Simulation summary

At the PBEsol+DMFT level, intermetallic Rh4Co [C2/m] shows a maximum long-time d-shell magnetic moment in the paramagnetic phase of 1.044 Bohr magnetons, a maximum instantaneous local moment of a d shell of 1.769 Bohr magnetons and a quasiparticle mass enhancement factor m*/mb of 1.770. At the HSE06 hybrid DFT level, C40 tantalum disilicide shows an average volume per atom of 14.4 Å³/atom. In experiments on TaSi2 (P6422), the volume is 14.47 Å³/atom (diffraction). According to mTASK, neutral P_S (site 1 of 3) in lithium thiophosphate [Pmn21] (supercell size: 32 atoms) has a calculated gap between the highest occupied and lowest unoccupied levels of 1.907 eV. According to r2SCAN+SOC, W substituting for Ti (site 3 of 3) in Zr2Ti5N7 [I4/mmm] (10% W) has a density of states within about 0.4 eV of the Fermi energy of 0.396 states/eV per atom. At the HSE06 hybrid DFT level, S_As in Ga3InP2As2 [Amm2] (1-in-8 replacement) (remark: doubtful: it includes the strain energy of another functional's geometry) shows a substitution energy E_sub of 0.67 eV. At the DFT (PBEsol) level, intermetallic Ta2WCo9 [P-3m1] shows a bulk modulus K of 286 GPa. At the r2SCAN meta-GGA level, CsNa2Bi [R-3m] shows a length of lattice vector a of 5.457 Å and a c-axis lattice parameter of 19.14 Å. At the DFT (PBEsol) level, intermetallic Ti4CrWGa4 [P4/m] shows an average volume per atom of 15.4 Å³/atom. According to PET-MAD-S 1.6 (machine-learned potential), neutral V_Ti in intermetallic Ti4MoAl3 [P4/mmm] (supercell size: 32 atoms, reference: pure elements) (remark: doubtful: it relaxed to a cell whose proportions differ from the given one's by over 8%) has a formation energy of 2.23 eV. At the vdW-DF-cx level, InGeTe3 [P-31m] shows a calculated energy gap of 0.23 eV. According to DFT (PBEsol), the (001) surface of MnPt3Cu [Cmcm] (7.7 Å film) (remark: not the ground state) has a work function of 5.13 eV. At the r2SCAN meta-GGA level, Se_B (6-fold site) in ruthenium boride (Ru2B3) [P63/mmc] (1-in-24 replacement) shows a density of states within about 0.4 eV of the Fermi energy of 0.289 states/eV per atom.